We ran GGA-PBE on ordered W₀.₇₅Mo₀.₂₅Se₂ [Pmm2] and found that its calculated largest energy gap near the Fermi level is 0.803 eV and its calculated E_LUMO − E_HOMO is 0.803 eV. We ran SCAN on GeSi₂N₄ [P2₁/m] and found that its calculated largest energy gap near the Fermi level is 4.410 eV and its calculated E_LUMO − E_HOMO is 4.410 eV. We ran GGA-PBE on YSc3InN5 [Imm2] and found that its calculated largest energy gap near the Fermi level is 0.649 eV and its calculated E_LUMO − E_HOMO is 0.649 eV. When a neutral O vacancy defect (Vac(O)) (next to 1 Mg and 3 Zn) in magnesium zinc oxide (MgZn₂O₃) [P6₃mc] (36-atom supercell) is calculated with HSE06@PBE, the calculated largest energy gap near the Fermi level is 1.794 eV and the calculated E_LUMO − E_HOMO is 1.794 eV. Experiment gives MgZn2O3 (alloy, P63mc) a band gap of 3.99 eV (film, optical transmission).